When P2O5 (Fdd2) is measured, the volume is 12.45 Å³/atom (diffraction). With r2SCAN+rVV10, we obtain for diphosphorus pentoxide (Fdd2) a volume of 12 Å³ per atom. With r2SCAN+rVV10, we obtain for Cu₂Mo₂S₅ (P2₁/c) a volume of 17 Å³ per atom. With r2SCAN+rVV10, we obtain for LaMg₃As₃ (P6₃mc) a volume of 25 Å³ per atom. With r2SCAN+U, we obtain for Fe2MoO6 (Pbcn) a volume of 11 Å³ per atom.